rhombohedral AlTe (aluminium monotelluride) in R-3m
functional: rVV10
calculated direct band gap: 1.076 eV

alpha-copper(I) gallium oxide, external pressure of 10 GPa
functional: r2SCANh
calculated direct band gap: 3.599 eV
lab value: CuGaO2 (Pna21) at ambient pressure: band gap = 1.47 eV (powder, diffuse reflectance absorption edge)

tetragonal SrAl₂Te₄ in I422
functional: rev-vdW-DF2
calculated direct band gap: 1.602 eV

tetragonal Al₃BN₂P₂ in P-4m2
functional: HSEsol
calculated direct band gap: 1.146 eV

Mg3CdS4 in Cmmm
functional: DFT-HSE06
calculated direct band gap: 2.602 eV

Sr4As2O in I4mm
functional: DFT-HSE06
calculated direct band gap: 1.891 eV

BaInSiH in P3m1
functional: DD-RSH-CAM
calculated direct band gap: 1.282 eV

rhombohedral ordered RuGe₀.₂₅Si₀.₇₅ in R3
functional: HISS
calculated direct band gap: 1.057 eV

rhombohedral MgPb₃SnS₅ in R3m
functional: DFT-HSE06
calculated direct band gap: 0.758 eV
harmonic average of the effective mass of holes over crystal directions: 0.182 m0

FrCdCl3 in Pm-3m, +0.75% shear strain between [110] and [001]
functional: r2SCAN+SOC
calculated direct band gap: 2.680 eV

rhombohedral CsSrF₃ (cesium strontium trifluoride) in R-3c
functional: DD-r2SCANH+SOC
calculated direct band gap: 11.78 eV

SnPbSi2O8 in Cmmm, on the lattice of SnGeSi2O8
functional: DFT (LDA)
calculated direct band gap: 2.494 eV

rhombohedral ordered SnS₁.₇₅Se₀.₂₅ in R3m, external pressure of 1.5 GPa
functional: MGGAC
calculated direct band gap: 1.803 eV

orthorhombic MgZn₂O₃ in Imm2
functional: DFT-HSE06
calculated direct band gap: 3.213 eV
lab value: MgZn2O3 (alloy, P63mc): band gap = 3.99 eV (film, optical transmission)

Ca4SSe3 in Pmmm
functional: DFT-HSE06
calculated direct band gap: 3.050 eV

cubic NaLaOsH₆ in F-43m
functional: r2SCAN+rVV10+SOC
calculated direct band gap: 2.883 eV

chalcopyrite ZnSiAs2 in I-42d
functional: RS-DDH
calculated direct band gap: 1.649 eV
lab value: smallest direct gap = 2.12 eV (300 K, reflectance spectra)

rhombohedral Th₃N₄ (trithorium tetranitride) in R-3m
functional: optB86b-vdW
calculated direct band gap: 1.884 eV

Tl3In2Cl2Br3 in Cm, -2.4% biaxial strain in the (001) plane
functional: RS-DDH
calculated direct band gap: 3.060 eV

rhombohedral BeZnSTe in R3m, uniaxial strain ε = +0.8% along [0001]
functional: GLLB-SC
calculated direct band gap: 1.940 eV

cubic VRuBi in F-43m
functional: DFT-PBEsol
calculated direct band gap: 0.917 eV

orthorhombic ordered Ga₀.₄Al₀.₆As in Imm2
functional: DD-r2SCANH
calculated direct band gap: 2.241 eV

ScRhTe in F-43m
functional: r2SCAN+SOC
calculated direct band gap: 0.768 eV

wurtzite zinc(II) selenide in P6₃mc, (11-20) in-plane biaxial strain of +1%
functional: evGW0@r2SCAN
calculated direct band gap: 2.696 eV
lab value: unstrained ZnSe (wurtzite, P63mc): band gap = 2.83 eV (300 K, direct)